DFT results

Compound	Space group	System	Functional	Remark	Calculated band gap [eV]	measured
KSbSe2	P2/c	(001) surface, 12.5 Å film	DFT-PBE	-	1.1	-
TiZrSi4	Pm	-	r²SCAN+rVV10	-	0.0	-
HfSiSe(1 0 0) surface	P4/nmm	5.4 Å film	DFT-r2SCAN	-	0.0	-
ScInN2(10-10) surface	R-3m	4.7 Å film	DFT-PBE	-	0.0	-
Cs2PdPt2Se4	Fmmm	(110) surface, 5.7 Å film	HSE06@PBE	doubtful: the cells may differ in a second way, such as a distortion that only some of them made, so their differences needn't come from the stated change	1.1	-
BiSb3Se2Te4	Cm	sheet, 2 layers	DFT-HSE06	-	0.7	-
Mg2SnSiN4	I-4	(100) surface, 11.8 Å film	DFT-HSE06	-	0.7	-
ScBiSb2Se3Te3	Pm	-	r²SCAN+rVV10	-	0.8	-
Na4Au2SbAs	Amm2	-	GW (G0W0@PBEsol)	-	0.5	-
TlBiSeTe(11-20) surface	R3m	8.7 Å film	HSEsol	-	1.2	-
Al3B3N3SbP2	P-62m	-	PBE+D3(BJ)	-	0.0	-
In2PAs(11-20) surface	R3m	8.6 Å film	DFT-PBE	-	1.0	-
MgSn2O3	P21/m	(010) surface, 4.0 Å film	DFT-PBE	-	2.0	-
GeBi2Se4	R3m	2D sheet, 2 layers	HSE03	-	0.0	-
MgZnGe2O6	R3	-	HSE06@PBE	-	4.9	-
In2O3	-	slab cut parallel to the (0001) plane, about 10 Å thick, with Y for the outermost In	DFT (LDA)	-	1.8	-
Li2Sb2Se3S	P1	-	DFT-HSE06	-	0.0	-
NbCo6Ge6(10-11) surface	P6/mmm	7.5 Å film	DFT-PBEsol	-	0.0	-
IrSbTe(1 0 0) surface	Pca2_1	16.0 Å film	HSE06@PBE	-	0.7	-
Cs3KAg4O4	Imm2	-	DFT (LDA)	-	1.5	-
Zr4AuP(1 0 1) surface	P4/mcc	6.2 Å film	DFT-PBE	-	0.0	-
matlockite-type CaHBr	-	2D sheet, 1 layer	HSE06@PBE	-	5.6	-
Ta2B	I4/mcm	-	optB88-vdW	-	0.0	band gap 0 eV (C16 (Al2Cu type), a metal, no gap)
beta-Lu2Si2O7	-	-	HSEsol	-	6.4	optical gap 7.15 eV (10 K, exciton peak in synchrotron VUV luminescence excitation)
K3NaS2O8	P-3m1	-	HSE03	-	7.1	-
Sb2SeTe2	R3m	2D sheet, 3 layers	HSEsol	-	0.2	bulk Sb2SeTe2 (alloy, R-3m): band gap 0.38 eV (4.2 K, infrared transmission)
ZnGeN2(0 1 0) surface	P2_1/c	15.9 Å film	DFT-r2SCAN	-	1.8	bulk ZnGeN2 (Pna21): band gap 3.2 eV
TaNbS2Se2	C2/m	sheet, 2 layers	DFT-PBE	-	0.0	-
Y2O3	R-3c	(0001) surface, 7.6 Å film	DFT-PBEsol	-	2.7	bulk Y2O3 (Ia-3): band gap 5.6 eV (approximate value)
Na12O4BrClI2	I4/mmm	-	PBE0@PBE	-	4.1	-
TaS2	R-3m	2D sheet, 3 layers	PBE+D3(BJ)	-	0.0	-
LaGaTe3	P3m1	-	PBE0	-	1.4	-